Computed values

With HSE06, we obtain for K2Zn3S4 (Ibam) a calculated band-gap energy of 3.77 eV. When K2Zn3S4 (P2/c) is measured, the band gap is 3.7 eV (powder, diffuse reflectance).